Crystal	Symmetry	measured	Theory	Volume per atom [Å^3/atom]
Ag4CuSe4	P1	-	r2SCAN+rVV10	22
YFeIn	C2/m	-	r²SCAN	22
orthorhombic Br1 F8 Sb1	No. 54	volume 16.10 Å³/atom (diffraction)	r2SCAN+rVV10	15
trigonal Al2 Ga3 Y1	No. 164	-	r²SCAN	18
monoclinic Cl6 Ge2 Li1 Tl1	No. 15	-	r2SCAN+rVV10	27
tetragonal Mn1 Pd15 Sn4	No. 123	-	r²SCAN	16
monoclinic Cd1 O9 Sr3 Ta2	No. 5	-	r²SCAN	14
monoclinic Ag1 Pd4 Pt3	No. 12	-	r²SCAN	15
orthorhombic Mo1 Pd4 Pt3	No. 59	-	r²SCAN	15
monoclinic Br5 F1 Rb2 U1	No. 8	-	r2SCAN+U	36
AgPuF5	C2/c	-	r2SCAN+U	14
rhombohedral Mo1 Nb2 S2 Se4	No. 160	-	r2SCAN+rVV10	21
rhombohedral Br6 Ho1 Rb1 Tl2	No. 146	-	r2SCAN+rVV10	38
monoclinic Ca3 Ni2 Sn4	No. 12	-	r²SCAN	24
KBiP4O12	P21	KBiP4O12 (P21/c): volume 13.50 Å³/atom (diffraction)	r²SCAN	14
SnPTe3	Pc	-	r2SCAN+rVV10	31
SrRuIn4	Pmma	-	r²SCAN	24
tetragonal ordered Mg₀.₅Cd₀.₅O	No. 122	-	r²SCAN	14
orthorhombic Pd5 Pt1 Zn6	No. 71	-	r²SCAN	14
monoclinic Ir2 Rh6 V1	No. 12	-	r²SCAN	14
LaRhAu	P21/c	-	r²SCAN	22
Ti3VC2Sb2	P3m1	-	r²SCAN	15
tetragonal Ag1 Mg4 Sc5	No. 123	-	r²SCAN	23
BaMnAlF7	C2/c	-	r2SCAN+U	13
monoclinic Au1 Pt1 Se2 Y4	No. 10	-	r2SCAN+rVV10	24
trigonal Cr1 F6 Hg1 Mo1	No. 163	-	r2SCAN+U	22
orthorhombic Sc1 Sn1	No. 63	-	r²SCAN	24
Ca6Au2In	Immm	-	r²SCAN	31
monoclinic Cl6 Na1 Rb2 Y1	No. 14	-	r2SCAN+rVV10	29
monoclinic Au2 Ba1 In3	No. 12	-	r²SCAN	26
La5ScIn6	Immm	-	r²SCAN	29
trigonal F6 K1 Li1 Re1	No. 163	-	r²SCAN	16